Ge3BrI5 [P3m1] / rVV10 / elastic constant C33 28.75 GPa / elastic constant C44 6.82 GPa / Poisson's ratio (Hill average) 0.294
ordered NaTa0.5Nb0.5O3 [P4/mmm] / PBE (remark: without LO-TO splitting) / top optical phonon 856 cm-1
Ni3Pd [Cmmm], at 16 GPa / MEAM (force field) / volume 11 Å³/atom
Sn [P63/mmc] / PET-MAD-S 1.6 (machine-learned potential) / volume 36 Å³/atom; vs experimental value: Sn (I41/amd): volume 27.06 Å³/atom (298 K, diffraction)
YNbAs2Cl2 [P-6m2], with the lattice vectors of BiNbAs2Cl2 / optB88-vdW / density of states within about 0.2 eV of the Fermi level 0.765 states/eV per atom
WCo2 [Fd-3m] / PBE (remark: doubtful) / energy of formation 0.0 eV/atom
TiGa3N4 [Pm-3m] / WC (remark: doubtful: it includes the strain energy of another functional's geometry) / energy of formation -0.5 eV/atom
ordered LiTa0.5Nb0.5O3 [R3] / r²SCAN (remark: doubtful: it includes the strain energy of another functional's geometry) / energy of formation -2.9 eV/atom